Computed values

At the r²SCAN+rVV10 level, Cs4CoSe2I2 in Immm, no. 71 shows a volume of 41.8 Å^3/atom.
According to DFT-HSE06, LiMnFeF6 in R3, no. 146 has a volume of 12.2 Å^3/atom.
At the DFT-r2SCAN level, CsGeH3 in P21/m shows a volume of 21.9 Å^3/atom.
According to DFT-HSE06, BaAgTiRuO6 in F-43m has a volume of 12.0 Å^3/atom.
According to r²SCAN+rVV10, RbCuWS4 in I-4, no. 82 has a volume of 24.9 Å^3/atom.
According to r²SCAN+D4, 3R-MoSe2 in R3m has a volume of 21.0 Å^3/atom.
Measurements on NaB3O5 (P21/c) find a volume of 11.12 Å³/atom (diffraction). According to DFT-PBE, NaB3O5 in Cc, no. 9 (spin polarization neglected) has a volume of 15.4 Å^3/atom.
According to r²SCAN+rVV10, CuH2F4 in P21/c has a volume of 9.3 Å^3/atom.
According to HSE06+D3, LiAuCl2 in R-3m, no. 166 has a volume of 20.3 Å^3/atom.
According to r²SCAN+rVV10, Bi2ScGaO6 in Pm, no. 6 has a volume of 13.7 Å^3/atom.
According to r²SCANh, K2GeTeO6 in R3 has a volume of 14.1 Å^3/atom.
At the DFT-r2SCAN level, WCl4 in C2/m, no. 12 shows a volume of 24.8 Å^3/atom.
At the r²SCAN+rVV10 level, Li(NH3)Br in P21/m shows a volume of 12.4 Å^3/atom.
At the r²SCAN+U level, Na4MnOF4 in Cm, no. 8 shows a volume of 12.1 Å^3/atom.
According to DFT-r2SCAN, SrAgGe in Imm2, no. 44 has a volume of 23.9 Å^3/atom.
According to r²SCAN+U, K2Mn5O10 in C2/m, no. 12 has a volume of 11.5 Å^3/atom.
At the r²SCAN+U level, Fe8Ge3O16 in Cm, no. 8 shows a volume of 11.1 Å^3/atom.
At the r²SCAN+U level, MnSiF6 in P312, no. 149 shows a volume of 11.3 Å^3/atom.
According to r²SCAN+U, MnOsO4 in P21/c has a volume of 10.7 Å^3/atom.
At the DFT-r2SCAN level, MgNi8 in Cmmm, no. 65 shows a volume of 11.1 Å^3/atom.
At the DFT-PBE level, SrUO4 in R-3m shows a volume of 14.0 Å^3/atom.
According to DFT-PBE, WOs in Pmma (no spin) has a volume of 15.2 Å^3/atom.
According to DFT-PBE, NbMn6Ga2Ge4 in P6/mmm, no. 191 has a volume of 14.1 Å^3/atom.
According to DFT-PBE, NaUSn6 in Fm-3m has a volume of 25.5 Å^3/atom.
At the r²SCAN+rVV10 level, GaBAs2 in I-42d, no. 122 shows a volume of 17.6 Å^3/atom.
As measured, AgIrF7 (Pnma) has a volume of 15.35 Å³/atom (diffraction). According to DFT-PBE, AgIrF7 in Imma, no. 74 has a volume of 19.7 Å^3/atom.
According to DFT-PBE, LaCoSn in Pnma has a volume of 22.4 Å^3/atom.
Experiment gives BaAu5 (P6/mmm) a volume of 21.23 Å³/atom (diffraction). At the DFT-r2SCAN level, BaAu5 in P6/mmm, no. 191 shows a volume of 22.2 Å^3/atom.
At the DFT-r2SCAN level, Ta4NbAs2P3 in P63/mmc shows a volume of 16.4 Å^3/atom.
At the DFT-PBE level, Au2MnIn in Fm-3m, no. 225 shows a volume of 18.3 Å^3/atom.
In experiments on Na3P (P63/mmc), the volume is 23.32 Å³/atom (165 K, diffraction). At the HSEsol level, Na3P in P63cm shows a volume of 22.7 Å^3/atom.
According to DFT-r2SCAN, Rb2MnSe4 in I-42d has a volume of 33.9 Å^3/atom.